Simulation summary

r2SCAN run on sodium niobate (space group R3c) finished: quadrupole coupling size (Nb) = 23.5 MHz, highest NQR line (Nb) = 3.92 MHz, field gradient Vzz (O) = 1.73 ×10²¹ V/m², field gradient's asymmetry (O) = 0.51, quadrupole coupling size (O) = 1.07 MHz, highest NQR line (O) = 0.306 MHz; vs experiment: NaNbO3 (Pmc21): quadrupole coupling 20.3 MHz (for Nb, for ⁹³Nb, by nuclear magnetic resonance)
r2SCAN run on YbAu2Si2 (space group I4/mmm) finished: resistivity times mean free path along worst axis = 15.5 ×10⁻¹⁶ Ω m²
r²SCAN shifted to the HSE06 gap run on Pr4O4(AsO4)Br (space group P42/m) finished: refractive index at 589 nm (across c) = 1.98, refractive index at 589 nm (along c) = 1.94
HSE06 run on C20H18N2O8 (space group P-1) finished: theoretical band gap = 3.35 eV
r2SCAN run on Mg4PtBi (space group C2/c) finished: colour CIELAB (L*) = 80, colour CIELAB (a*) = 1, colour CIELAB (b*) = -1, colour CIELAB (C*) = 2
r2SCAN run on YAl3Ge3 (space group R-3) finished: elastic constant (C11) = 141 GPa, elastic constant (C12) = 47.9 GPa, elastic constant (C13) = 31.4 GPa, elastic constant (C33) = 108 GPa, elastic constant (C44) = 41.8 GPa, elastic constant (C14) = 1.4 GPa
r²SCAN+rVV10 run on C14H8N6O2 (space group P21/c) finished: energy of formation = 0.08 eV/atom
r2SCAN run on CaCu6As2 (space group P4/mmm) finished: volume = 15.2 Å³/atom
r2SCAN run on La3Au4Al4 (space group Immm) finished: elastic constant (C44) = 30.6 GPa, elastic constant (C55) = 33.1 GPa, elastic constant (C66) = 25.8 GPa
r²SCAN shifted to the HSE06 gap run on Na2GeTeO6 (space group P-31c) finished: refractive index at long wavelengths = 1.75, electronic permittivity = 3.08, refractive index at 589 nm = 1.78, birefringence at long wavelengths = 0.063, birefringence at 589 nm = 0.068, Abbe number = 46
r²SCAN+rVV10 run on C13H12O2 (space group P-1) finished: bulk over shear modulus = 2.10, longitudinal sound speed = 3.93 km/s, transverse sound speed = 2.12 km/s, mean sound speed = 2.37 km/s, Debye temperature = 340 K, minimum lattice thermal conductivity = 1.1 W/(m K)
r2SCAN run on Li2PtTeO6 (space group Pnn2) finished: mean electron mass = 2.30 m_e
r²SCAN+rVV10 run on K2CuTaS4 (space group Fddd) finished: elastic constant (C11) = 90.9 GPa, elastic constant (C12) = 14.3 GPa, elastic constant (C13) = 14.0 GPa, elastic constant (C22) = 35.4 GPa, elastic constant (C23) = 10.8 GPa, elastic constant (C33) = 38.3 GPa
r²SCAN+rVV10 run on C3H4ON2S (space group P-1) finished: electrons per atom (filled shells, C 2p) = 2.2, band centre from the valence band top (filled shells, C 2p) = -6.44 eV, electrons per atom (filled shells, H 1s) = 0.6, band centre from the valence band top (filled shells, H 1s) = -7.26 eV, electrons per atom (filled shells, O 2p) = 4.6, band centre from the valence band top (filled shells, O 2p) = -4.17 eV
r2SCAN run on Ba6Ag5Zn (space group Cmmm) finished: unscreened plasma energy of free electrons = 3.65 eV, least unscreened plasma energy over polarisations = 3.50 eV, lowest plasmon = 6.64 eV, sunlight absorbed by an opaque piece = 48 %, daylight through a 10 nm film = 46 %, width of hyperbolic range = 0.00 eV
r2SCAN run on PtAg6Au8 (space group R-3) finished: interband ε2 (3 eV) = 8.1, interband ε2 (5 eV) = 3.8